Calculated properties

formula  symmetry  case  experiment  functional  remark  result
Li4Ni(AsO4)2  P21/c  -  -  r2SCAN+U  -  mass density 3.47 g cm⁻³; signed distance to the hull of all other phases (positive above) 44 meV/atom
Ca₄Ru₆O₁₉ (calcium ruthenium oxide)  I23  -  -  r2SCAN+DMFT at 600 K  -  sensitivity of the electrical resistivity to a factor-of-ten decrease in the assumed scattering rate 18 %; κe(600 K) from paramagnetic DMFT 5.6 W m-1 K-1
In3Te2S2  C2/m  -  -  r2SCAN+rVV10, from the Fermi surface  -  average plasma frequency ωp 3.38 eV
(100)-oriented β-silver molybdate surface  -  -  -  r2SCAN  may be polar  surface formation energy 0.84 J/m2
(110)-oriented intermetallic Fe₈Co₃ surface  C2/m  -  -  r2SCAN  -  WF 4.12 eV
Ti₄GeN₂  Cmcm  -  -  r2SCAN with the coupling to phonons  -  linear specific heat coefficient at the r2SCAN level 9.48 mJ/(mol K²)
chalcopyrite-type CuPN₂  -  -  -  perturbation theory (r2SCAN)  -  electronic contribution to the dielectric constant as entered in AMSET 6.1
Ba4Nb3O10  I4/mmm  -  -  anisotropic Eliashberg theory in r2SCAN  -  anisotropic Migdal–Eliashberg critical temperature Tc (r²SCAN, SOC-corrected where applicable) 0.0 K
Hf₆ON  R3̄  temperature: 1000, mass of: Hf, mass: 16.0  -  Boltzmann equation in r2SCAN, with Hf's mass set to 16  without scattering by electrons; metallic, and in good metals electrons carry most of the heat; the lattice part leaves out scattering by electrons, so may be too high  r2SCAN Boltzmann-transport lattice thermal conductivity κ_lat at 1000 K, averaged over x, y and z, with the mass of one element artificially changed 8.75 W m-1 K-1; r2SCAN Boltzmann-transport lattice thermal conductivity κl along the best-conducting direction at 1000 K after mass substitution on one element 9.74 W m-1 K-1; lattice thermal conductivity along the least conductive direction at 1000 K (BTE, r2SCAN, one element's atomic mass modified) 8.26 W m-1 K-1; lattice thermal conductivity anisotropy κ_max/κ_min at 1000 K with one element's mass changed (BTE, r2SCAN) 1.18; mean phonon thermal conductivity of the isotopically pure crystal at 1000 K from the Boltzmann transport equation in r2SCAN, with the mass of one element altered 8.78 W m-1 K-1; BTE-calculated LTC along the a axis at 1000 K using r2SCAN with one element assigned a different mass 8.26 W m-1 K-1
Hf3GaC2  P63/mmc  -  -  r2SCAN  -  current spin polarization (I_maj − I_min)/(I_maj + I_min) 0.00 %; minimum plasma frequency over all directions 1.89 eV; ωp (maximum over directions) 4.59 eV; product of bulk resistivity and electron mean free path 21.8 10⁻¹⁶ Ω m²; product of bulk resistivity and mean free path along the most favourable axis 15.9 10⁻¹⁶ Ω m²; resistivity times electron mean free path along the axis where the product is largest 83.5 10⁻¹⁶ Ω m²
sodium phosphide (Na₃P)  P6₃/mmc  -  volume 23.32 Å³/atom (165 K, diffraction)  HSE06+D3  -  cell volume per atom 21.1 Å^3/atom
Ti₃WN₄ (titanium tungsten nitride)  Pm3̄m  -  -  r2SCAN  -  width of the photon-energy range with indefinite permittivity 0.00 eV; chroma C* 15; L* value 93; CIE a* -2; yellowness (b*) 15; minimum plasma energy over polarizations 8.43 eV